ordered InSe0.5S0.5 (Pm) (under uniaxial strain of -3% in the [100] direction) was studied in revTPSS, where its calculated min. direct gap equals 0.821 eV.
YTaBr7Cl (P1) (+2.4% biaxial strain in (100), no Poisson relaxation) was studied in DFT-HSE06, where its calculated min. direct gap equals 2.468 eV.
Within RPBE, KYHf2O6 (Amm2) (lattice fixed to that of KLaHf2O6) is found to have a calculated min. direct gap of 4.471 eV.
Within PW91, ordered Si0.5Ge0.5 (Pmma) is found to have a calculated min. direct gap of 0.610 eV.
α-bismuth(I) iodide was studied in DFT-HSE06, where its calculated min. direct gap equals 1.192 eV. Experimentally, it has a band gap of 0.17 eV (roughly, a direct gap, at 80 K, by angle-resolved photoemission, on a single crystal).
AgCuS (Cmcm) was studied in GW (G0W0 from PBE) (remark: doubtful: the step to a band edge, which was taken from another method's bands, may not hold here), where its calculated min. direct gap equals 0.648 eV. As measured, AgCuS (room-temperature orthorhombic (beta), Cmc21) has a band gap of 1.25 eV (powder, 300 K, diffuse reflectance).
SnSSe (P3m1) was studied in DFT (LDA), where its calculated min. direct gap equals 0.668 eV.
Zn2HfSnO6 (R3) (biaxially strained by +2% in the (0001) plane) was studied in DFT-PBEsol, where its calculated min. direct gap equals 2.521 eV.